DFT results

crystal & space group & case & functional & result & expt. \\
\hline
La$_3$Cu$_4$Pb$_4$ & Immm & - & r²SCAN & volume 24.0 Å³/atom & - \\
AlB2-type titanium diboride & P6/mmm & - & r²SCAN & magnetic moment 0.00 μB/atom & - \\
PbZrSi$_2$O$_8$ & I-4m2 & - & r²SCAN+rVV10 & density 5.96 g/cm³; energy above competing phases 48 meV/atom; cohesive energy 6.17 eV/atom & - \\
PbBi$_2$O$_6$(0001) & P-31m & - & r²SCAN+rVV10 & semilocal ionisation energy 5.75 eV; semilocal electron affinity 5.05 eV & - \\
GaSb doped to 10^19.35 cm⁻³ with silicon, grown at 625 °C in 10^−2 bar of hydrogen with the anion chemical potential a fraction 0.5 of the way from the anion-poor to the anion-rich limit, and subsequently annealed at 450 °C & - & - & VASP (PBEsol) & log10 of the holes per cm³ 19.56; acceptor level 0.0101 eV; log10 of the compensating charge per cm³ 15.18; supersaturation -0.303 eV & - \\
BaAlGe(10-11) & P-6m2 & - & r²SCAN+rVV10 & surface energy 0.72 J/m2 & - \\
Ba$_3$PtN & Pnma & - & r²SCAN+rVV10 & calculated band gap 0.00 eV & - \\
ErTaOs2 & P4/mmm & (001) surface & RPBE & adsorption energy of N by RPBE -0.69 eV & - \\
alpha-uranium oxytetrafluoride(11-20) & - & - & r²SCAN+rVV10 & semilocal ionisation energy 9.97 eV; semilocal electron affinity 7.12 eV & - \\
H3CO–Si(O)(O)–Si–SH dimers at −1% strain & - & - & VASP (PBE, initial state) & Si 2p shift of the left atom 1.41 eV; Si 2p shift of the right atom 0.36 eV & - \\
rock-salt HfN & Fm-3m & compare: structure & PBEsol against the same structure & energy in PBEsol above the lower structure in its try's report 19 meV per atom & - \\
AlB2-type uranium diboride(10-11) & - & - & GGA-PBE & surface energy 2.61 J/m2 & - \\
NaSr3SbO6 & R-3c & - & a hybrid's calculation of manganese's light (HSE06 ΔSCF on r²SCAN+U's structure, scaled to measurement) & energy of Mn⁴⁺'s ²E line 1.84 eV & - \\
Au2Sb & P-3m1 & - & r²SCAN & volume 22.0 Å³/atom & - \\
LiCAF & P-31c & - & HSE & calculated band gap 10.22 eV & optical gap = 11.07 eV (VUV absorption edge at 112 nm) \\
cesium silver bismuth bromide & Fm-3m & - & r²SCAN+rVV10 & volume 35.5 Å³/atom & - \\